First-principles data

LiYC in F-43m; PET-OMAD-S+D3(BJ) (machine-learned potential); G_H: 24.98 GPa; Young's modulus (Voigt–Reuss–Hill average): 68.65 GPa; elastic stiffness c11: 189.0 GPa; elastic stiffness c12: 41.82 GPa; elastic stiffness c44: 9.62 GPa; ν_H: 0.374
CaCdC4N4S4 in No. 5; PET-OMAD-S (machine-learned potential); G_H: 6.31 GPa; Young's modulus (Voigt–Reuss–Hill average): 15.96 GPa; ν_H: 0.263; longitudinal sound velocity v_l (polycrystalline): 2.874 km/s; transverse sound velocity v_t of the polycrystalline aggregate: 1.629 km/s; Debye temperature from elastic constants: 201.4 K
AgGaP2Se6 in No. 5; PET-OMat-S+D3(BJ) (machine-learned potential); G_H: 9.57 GPa; Young's modulus (Voigt–Reuss–Hill average): 25.42 GPa; highest zone-center phonon frequency of the computed cell: 454.8 1/cm; ν_H: 0.328
LiCaAs in No. 187; DFT-PBEsol; G_H: 28.91 GPa; Young's modulus (Voigt–Reuss–Hill average): 71.43 GPa; elastic stiffness c11: 106.0 GPa; elastic stiffness c12: 31.63 GPa; elastic stiffness c13: 7.78 GPa
KZrO3 in C2/m; DFT-PBEsol; G_H: 43.12 GPa; Young's modulus (Voigt–Reuss–Hill average): 113.8 GPa; ν_H: 0.319; longitudinal sound velocity v_l (polycrystalline): 6.262 km/s; transverse sound velocity v_t of the polycrystalline aggregate: 3.226 km/s
NaLuRuH6 in F-43m; SevenNet-l3i5+D3(BJ) (machine-learned potential); G_H: 27.44 GPa; Young's modulus (Voigt–Reuss–Hill average): 74.25 GPa; elastic stiffness c11: 122.8 GPa; elastic stiffness c12: 64.81 GPa; elastic stiffness c44: 26.45 GPa; ν_H: 0.353
CdMg3ZnSTe4 in No. 8; MACE-MPA-0 (machine-learned potential); G_H: 14.98 GPa; Young's modulus (Voigt–Reuss–Hill average): 39.99 GPa; highest zone-center phonon frequency of the computed cell: 312.2 1/cm; mixing enthalpy with respect to Imm2 CdZn4STe4 and Imm2 CdMg4STe4: -0.788 meV per atom; ν_H: 0.334; longitudinal sound velocity v_l (polycrystalline): 3.804 km/s
In2AgZn in No. 6; PET-OMAD-S (machine-learned potential); G_H: 17.14 GPa; Young's modulus (Voigt–Reuss–Hill average): 46.94 GPa; ν_H: 0.369; longitudinal sound velocity v_l (polycrystalline): 3.166 km/s; transverse sound velocity v_t of the polycrystalline aggregate: 1.440 km/s; Debye temperature from elastic constants: 177.4 K
Ga2Al3P3Bi2 in No. 44; DFT-PBEsol; G_H: 34.94 GPa; Young's modulus (Voigt–Reuss–Hill average): 88.56 GPa; ν_H: 0.268; longitudinal sound velocity v_l (polycrystalline): 4.686 km/s; transverse sound velocity v_t of the polycrystalline aggregate: 2.640 km/s; Debye temperature from elastic constants: 302.2 K
CuAl5 in No. 47; EAM (force field); G_H: 33.53 GPa; Young's modulus (Voigt–Reuss–Hill average): 89.50 GPa; ν_H: 0.335; longitudinal sound velocity v_l (polycrystalline): 6.251 km/s; transverse sound velocity v_t of the polycrystalline aggregate: 3.116 km/s; Debye temperature from elastic constants: 413.9 K
AgIn3As2Te2 in No. 115; PET-OMat-S (machine-learned potential); G_H: 18.25 GPa; Young's modulus (Voigt–Reuss–Hill average): 47.73 GPa; elastic stiffness c11: 68.98 GPa; elastic stiffness c12: 21.65 GPa; elastic stiffness c13: 33.49 GPa; elastic stiffness c33: 57.34 GPa
Zr3TiPb2O4 in Amm2; MACE-MPA-0 (machine-learned potential); G_H: 32.80 GPa; Young's modulus (Voigt–Reuss–Hill average): 88.07 GPa; highest zone-center phonon frequency of the computed cell: 497.3 1/cm; mixing enthalpy with respect to I4/mmm Zr2PbO2 and I4/mmm Ti2PbO2: 10.71 meV per atom; ν_H: 0.343; longitudinal sound velocity v_l (polycrystalline): 4.042 km/s
ZrCuIn in No. 194; PET-OMAD-S (machine-learned potential); G_H: 33.17 GPa; Young's modulus (Voigt–Reuss–Hill average): 90.49 GPa; elastic stiffness c11: 160.4 GPa; elastic stiffness c12: 124.4 GPa; elastic stiffness c13: 56.38 GPa; elastic stiffness c33: 203.1 GPa
CsK2Au3 in No. 123; PET-OMat-S (machine-learned potential); G_H: 7.50 GPa; Young's modulus (Voigt–Reuss–Hill average): 18.90 GPa; elastic stiffness c11: 23.18 GPa; elastic stiffness c12: 8.26 GPa; elastic stiffness c13: 8.62 GPa; elastic stiffness c33: 20.46 GPa
Rb4AuI2Cl in P2/m; DFT-PBEsol; G_H: 5.85 GPa; Young's modulus (Voigt–Reuss–Hill average): 15.09 GPa; ν_H: 0.290; longitudinal sound velocity v_l (polycrystalline): 2.221 km/s; transverse sound velocity v_t of the polycrystalline aggregate: 1.208 km/s
Zr6CuGa in No. 200; SevenNet-l3i5 (machine-learned potential); G_H: 24.65 GPa; Young's modulus (Voigt–Reuss–Hill average): 67.97 GPa; elastic stiffness c11: 149.6 GPa; elastic stiffness c12: 65.13 GPa; elastic stiffness c44: 16.92 GPa; ν_H: 0.379
TlPbGaCl6 in P3; PET-MAD-S 1.6 (machine-learned potential); G_H: 5.49 GPa; Young's modulus (Voigt–Reuss–Hill average): 14.74 GPa; elastic stiffness c11: 43.75 GPa; elastic stiffness c12: 20.77 GPa; elastic stiffness c13: 4.57 GPa; elastic stiffness c33: 16.70 GPa
CsRbNa2Ti2O6 in No. 38; DFT-PBEsol; G_H: 22.49 GPa; Young's modulus (Voigt–Reuss–Hill average): 60.31 GPa; highest zone-center phonon frequency of the computed cell: 798.1 1/cm; ν_H: 0.341; longitudinal sound velocity v_l (polycrystalline): 4.733 km/s; transverse sound velocity v_t of the polycrystalline aggregate: 2.326 km/s
Zr2RuSi2 in No. 71; MACE-MPA-0 (machine-learned potential); G_H: 87.38 GPa; Young's modulus (Voigt–Reuss–Hill average): 222.7 GPa; ν_H: 0.274; longitudinal sound velocity v_l (polycrystalline): 6.500 km/s; transverse sound velocity v_t of the polycrystalline aggregate: 3.626 km/s; Debye temperature from elastic constants: 467.7 K
lead telluride in No. 194; DFT-r2SCAN; G_H: 21.70 GPa; Young's modulus (Voigt–Reuss–Hill average): 55.42 GPa; elastic stiffness c11: 57.18 GPa; elastic stiffness c12: 27.97 GPa; elastic stiffness c13: 33.07 GPa [observed: PbTe (Fm-3m): shear modulus 23.1 GPa, Young's modulus 56.9 GPa]
Nb4TaMo in No. 164; MACE-MPA-0 (machine-learned potential); G_H: 25.76 GPa; Young's modulus (Voigt–Reuss–Hill average): 74.05 GPa; elastic stiffness c11: 237.1 GPa; elastic stiffness c12: 168.6 GPa; elastic stiffness c13: 185.7 GPa; elastic stiffness c33: 221.7 GPa
Ti3ReCo2 in No. 123; PET-OMat-S (machine-learned potential); G_H: 72.25 GPa; Young's modulus (Voigt–Reuss–Hill average): 190.3 GPa; elastic stiffness c11: 285.8 GPa; elastic stiffness c12: 140.2 GPa; elastic stiffness c13: 107.2 GPa; elastic stiffness c33: 280.1 GPa
NbMoN2 in No. 26; SevenNet-0 (machine-learned potential); G_H: 113.9 GPa; Young's modulus (Voigt–Reuss–Hill average): 301.6 GPa; ν_H: 0.324; longitudinal sound velocity v_l (polycrystalline): 7.214 km/s; transverse sound velocity v_t of the polycrystalline aggregate: 3.680 km/s; Debye temperature from elastic constants: 557.0 K
NaRbTe in No. 216; PET-OMAD-S (machine-learned potential); G_H: 2.41 GPa; Young's modulus (Voigt–Reuss–Hill average): 6.85 GPa; elastic stiffness c11: 25.06 GPa; elastic stiffness c12: 9.82 GPa; elastic stiffness c44: 0.82 GPa; ν_H: 0.423
CaMgZn2Bi2N6 in P1; DFT-PBEsol; G_H: 41.41 GPa; Young's modulus (Voigt–Reuss–Hill average): 110.5 GPa; highest zone-center phonon frequency of the computed cell: 625.3 1/cm; mixing enthalpy with respect to P1 CaMg3Bi2N6 and P1 CaZn3Bi2N6: -2.412 meV per atom; ν_H: 0.334; longitudinal sound velocity v_l (polycrystalline): 5.053 km/s
LaIrCu in No. 74; MACE-MPA-0 (machine-learned potential); G_H: 27.28 GPa; Young's modulus (Voigt–Reuss–Hill average): 75.73 GPa; ν_H: 0.388; longitudinal sound velocity v_l (polycrystalline): 3.574 km/s; transverse sound velocity v_t of the polycrystalline aggregate: 1.528 km/s; Debye temperature from elastic constants: 193.7 K
Li4HCl2Br in No. 10; DFT-PBEsol; G_H: 18.33 GPa; Young's modulus (Voigt–Reuss–Hill average): 45.45 GPa; ν_H: 0.240; longitudinal sound velocity v_l (polycrystalline): 4.782 km/s; transverse sound velocity v_t of the polycrystalline aggregate: 2.797 km/s
RuPSe in No. 14; DFT-r2SCAN; G_H: 113.3 GPa; Young's modulus (Voigt–Reuss–Hill average): 276.5 GPa; ν_H: 0.220; longitudinal sound velocity v_l (polycrystalline): 6.660 km/s; transverse sound velocity v_t of the polycrystalline aggregate: 3.990 km/s
MgSe2 in No. 58; DFT-r2SCAN; G_H: 28.07 GPa; Young's modulus (Voigt–Reuss–Hill average): 71.84 GPa; ν_H: 0.280; longitudinal sound velocity v_l (polycrystalline): 4.586 km/s; transverse sound velocity v_t of the polycrystalline aggregate: 2.537 km/s
Mg2GeSe4 in I-42m; PET-OMat-S (machine-learned potential); G_H: 11.45 GPa; Young's modulus (Voigt–Reuss–Hill average): 29.99 GPa; elastic stiffness c11: 40.35 GPa; elastic stiffness c12: 15.89 GPa; elastic stiffness c13: 23.35 GPa; elastic stiffness c33: 30.82 GPa
KNa2Bi in No. 225; DFT-PBEsol; G_H: 12.14 GPa; Young's modulus (Voigt–Reuss–Hill average): 29.77 GPa; elastic stiffness c11: 28.56 GPa; elastic stiffness c12: 12.94 GPa; elastic stiffness c44: 16.31 GPa; ν_H: 0.227
MoNi3 in No. 194; MACE-MPA-0 (machine-learned potential); G_H: 87.54 GPa; Young's modulus (Voigt–Reuss–Hill average): 229.9 GPa; total energy with respect to the I4/mmm structure: 20.51 meV per atom; ν_H: 0.313; longitudinal sound velocity v_l (polycrystalline): 5.853 km/s; transverse sound velocity v_t of the polycrystalline aggregate: 3.052 km/s